First-principles data

Within DFT-r2SCAN, HfPd2Cd (space group No. 225) is found to have a volume of 17.2 Å3/atom. Within DFT-r2SCAN, Mg3SeS2 (space group No. 15) is found to have a volume of 18.5 Å3/atom. Ba2AgGa7 (space group P-4m2) was studied in DFT-r2SCAN, where its volume equals 22.6 Å3/atom. SrMgGa4 (space group No. 191) was studied in DFT-r2SCAN, where its volume equals 21.2 Å3/atom. Within DFT-r2SCAN, NpPd3 (space group Pm-3m) is found to have a volume of 17.6 Å3/atom. Experiment gives it a volume of 17.17 Å³/atom (diffraction). Within DFT-r2SCAN, Zr4InN (space group No. 10) is found to have a volume of 19.6 Å3/atom. Within HSE06+D3, In2AsP (space group No. 122) is found to have a volume of 26.0 Å3/atom. Ti6O2N (space group No. 162) was studied in DFT-r2SCAN, where its volume equals 12.1 Å3/atom. MgZn3Se4 (space group P-43m) was studied in r²SCAN+rVV10, where its volume equals 23.3 Å3/atom. Within DFT-r2SCAN, neptunium sesquicarbide (space group No. 220) is found to have a volume of 14.0 Å3/atom. Cs3VF8 (space group No. 186) was studied in r²SCAN+U, where its volume equals 19.2 Å3/atom. Sc3As2S (space group No. 71) was studied in DFT-r2SCAN, where its volume equals 19.6 Å3/atom.